{"formula": "Ba2HfSe4", "sg": "I4/mmm", "xc": "HSE06", "volume [Å3/atom]": 31.2}
{"formula": "BeZn2PbTe4", "sg": "P-42m", "xc": "TM", "volume [Å3/atom]": 30.3}
{"formula": "HfNbF6", "sg": "Fm-3m", "xc": "SevenNet-l3i5 (machine-learned potential)", "volume [Å3/atom]": 18.9}
{"formula": "A15 V3Ga", "sg": "Pm-3n", "case": "+3% biaxial strain in the (001) plane", "xc": "PBEsol", "volume [Å3/atom]": 13.5}
{"formula": "Pb3SnSeTe3", "sg": "P4/mmm", "xc": "optB88-vdW", "volume [Å3/atom]": 34.7}
{"formula": "Ti4TaV3Mn2", "sg": "Amm2", "case": "under uniaxial strain of +1% in the [100] direction", "xc": "r²SCAN+SOC", "volume [Å3/atom]": 14.5}
{"formula": "TaNbW2B2", "sg": "Pm", "xc": "r2SCAN", "volume [Å3/atom]": 13.7}
{"formula": "Zn4OS3", "sg": "Pmn21", "xc": "AM05", "volume [Å3/atom]": 17.4}
{"formula": "BaSnP2O8", "sg": "C2/m", "xc": "r2SCAN", "volume [Å3/atom]": 14.2, "expt.": "volume 14.13 Å³/atom (293 K, diffraction)"}
{"formula": "PdSn2", "sg": "Fm-3m", "xc": "LDA", "volume [Å3/atom]": 21.8, "expt.": "PdSn2 (I41/acd): volume 21.37 Å³/atom (diffraction)"}
{"formula": "Zr3VRu4", "sg": "Im-3m", "xc": "r2SCAN", "volume [Å3/atom]": 16.5}
{"formula": "SeOF2", "sg": "P2_1/m", "xc": "r²SCAN+rVV10", "volume [Å3/atom]": 14.9, "expt.": "SeOF2 (Pca21): volume 16.44 Å³/atom (diffraction)"}
{"formula": "ordered Ge0.25Sn0.75", "sg": "Cmme", "xc": "r2SCAN", "volume [Å3/atom]": 33.9}
{"formula": "SrCuPb", "sg": "I4_1md", "xc": "PBEsol", "volume [Å3/atom]": 27.0}
{"formula": "Rh2PtAl3", "sg": "P4/mmm", "xc": "r2SCAN", "volume [Å3/atom]": 13.6}
{"formula": "Ta3Cr2", "sg": "R-3m", "xc": "OFR2", "volume [Å3/atom]": 15.1}
{"formula": "SrAl2C2", "sg": "P-3m1", "case": "(0001) biaxial strain, ε = +0.5%", "xc": "PBEsol", "volume [Å3/atom]": 14.0}
{"formula": "Ba4N2HBr", "sg": "R-3m", "case": "+1.5% biaxial strain in the (0001) plane", "xc": "PET-OMat-S (machine-learned potential)", "volume [Å3/atom]": 28.0}
{"formula": "Ca2Cu2Ga", "sg": "C2/m", "xc": "HSE12s", "volume [Å3/atom]": 21.6}
{"formula": "AgIn2", "sg": "Fm-3m", "xc": "LAK", "volume [Å3/atom]": 26.9, "expt.": "AgIn2 (I4/mcm): volume 22.17 Å³/atom (diffraction)"}
{"formula": "ordered Ba0.5Sr0.5O2", "sg": "Amm2", "xc": "HSE06", "volume [Å3/atom]": 19.3}
{"formula": "AuSb", "sg": "P2_1/m", "xc": "rev-vdW-DF2", "volume [Å3/atom]": 22.6}
{"formula": "YRhBC", "sg": "P4/nmm", "xc": "r²SCAN+SOC", "volume [Å3/atom]": 13.2}
{"formula": "Si7C", "sg": "Pmm2", "case": "under uniaxial strain of +1.2% in the [010] direction", "xc": "PBEsol", "volume [Å3/atom]": 17.2}
{"formula": "B3 ZnO", "case": "under uniaxial strain of -1.2% in the [001] direction", "xc": "PET-OMAD-S (machine-learned potential)", "volume [Å3/atom]": 11.8, "expt.": "unstrained ZnO (P63mc): volume 11.90 Å³/atom (293 K, diffraction)"}
{"formula": "LuAlO3", "sg": "P2_1/m", "xc": "PET-OMAD-S (machine-learned potential)", "volume [Å3/atom]": 13.1}
{"formula": "B4NP2Sb", "sg": "P3m1", "xc": "PBEsol", "volume [Å3/atom]": 11.7}
{"formula": "NbMnCoGa", "sg": "F-43m", "xc": "PBEsol", "volume [Å3/atom]": 12.7}
{"formula": "Cd6S5Se", "sg": "Pmm2", "xc": "PBEsol", "volume [Å3/atom]": 25.2}
{"formula": "RbVCl3", "sg": "P6_3/mmc", "xc": "MACE-MPA-0 (machine-learned potential)", "remark": "not the ground state", "volume [Å3/atom]": 26.7, "expt.": "volume 25.77 Å³/atom (diffraction)"}
{"formula": "ScHfZr3", "sg": "Cm", "xc": "rev-vdW-DF2", "volume [Å3/atom]": 22.6}
{"formula": "ordered AlP0.6Sb0.4", "sg": "R3m", "xc": "PET-OMat-S (machine-learned potential)", "volume [Å3/atom]": 24.3}